{"compound": "CdSbS2Br", "space_group": "C2/m", "system": "(010) surface, 5.9 Å film", "method": "PBEsol", "average nearest-neighbour interatomic distance [Å]": 2.549, "slab thickness d between the centres of the outermost atoms [Å]": 4.056, "minimum nearest-neighbour distance [Å]": 2.353}
{"compound": "Ga2InP3(010)", "space_group": "Imm2", "system": "film thickness 11.8 Å", "method": "HSE06@PBE", "calculated Eg^dir [eV]": 2.203}
{"compound": "CuCdGe(010)", "space_group": "Ima2", "system": "film thickness 6.3 Å", "method": "PBE", "calculated electronic band gap [eV]": 0.0}
{"compound": "β-germanium nitride", "system": "neutral interstitial Cu, 28-atom supercell, N-rich conditions", "method": "rSCAN", "remark": "doubtful: it includes the strain energy of another functional's geometry", "defect formation enthalpy ΔHf [eV]": 3.4}
{"compound": "α-cesium chloride(110)", "space_group": "Pm-3m", "system": "film thickness 17.3 Å", "method": "HSE06@PBE", "E_vac − E_VBM [eV]": 6.4, "experimental value": "CsCl (Pm-3m): ionisation energy = 7.71 eV (photoelectric threshold)"}
{"compound": "paralaurionite (HPbOCl)", "system": "two-dimensional crystal, 2-layer stack", "method": "rev-vdW-DF2", "thickness excluding van der Waals radii [Å]": 10.38, "average spacing between adjacent layers [Å]": 6.498}
{"compound": "AlGaZnO4", "space_group": "Imma", "method": "PBE", "remark": "doubtful: it includes the strain energy of another functional's geometry", "E_form [eV/atom]": -2.2}
{"compound": "WHfLi2O6", "space_group": "R3", "system": "neutral Li vacancy (3-fold site), 40-atom simulation cell", "method": "PBE", "average outward relaxation of the first-neighbor shell around the defect [Å]": 0.177, "maximum host-atom displacement [Å]": 1.167}
{"compound": "double perovskite ReLiBa2O6", "method": "PBEsol", "E_form [eV/atom]": -2.5}
{"compound": "altaite (lead telluride)", "system": "neutral Pb vacancy, 32-atom simulation cell", "method": "PBE0", "remark": "doubtful: the moment doesn't fit the electron count, so bands are partly filled on this k-mesh", "calculated largest spacing between adjacent energy levels near the Fermi level [eV]": 1.119, "calculated energy separation between the highest filled and lowest empty states [eV]": 0.000, "M_tot per cell [μB]": 0.500, "maximum spin magnetic moment on a single atom [μB]": 0.048, "experimental value": "undoped PbTe (rock salt, Fm-3m): band gap = 0.19 eV (4 K, earlier experiment)"}
{"compound": "L12 AuCu3", "space_group": "Pm-3m", "system": "neutral interstitial H, 32-atom supercell, Cu-rich conditions", "method": "PET-MAD-S 1.6 (machine-learned potential)", "defect formation enthalpy ΔHf [eV]": 0.2}
{"compound": "ordered CdSe0.5Te0.5", "space_group": "P3m1", "method": "GLLB-SC", "calculated Eg^dir [eV]": 0.836}
{"compound": "CsCl-type cobalt monosilicide(110)", "space_group": "Pm-3m", "system": "film thickness 11.7 Å", "method": "LDA", "remark": "doubtful: it includes the strain energy of another functional's geometry", "specific surface energy [J/m²]": 1.3}
{"compound": "V2Co3Si4", "space_group": "P-3m1", "method": "LAK", "density of states N(E) averaged over approximately EF ± 0.4 eV [states/eV per atom]": 0.374}
{"compound": "indium monotelluride (InTe)", "space_group": "P63/mmc", "system": "Pb replacing In, substitution level 1/16", "method": "LDA", "remark": "doubtful: the moment doesn't fit the electron count, so bands are partly filled on this k-mesh", "M_tot per cell [μB]": 0.553, "maximum spin magnetic moment on a single atom [μB]": 0.144}
{"compound": "W3Mo2Ru", "space_group": "Amm2", "method": "MACE-MPA-0 (machine-learned potential)", "cell volume per atom [A^3/atom]": 16}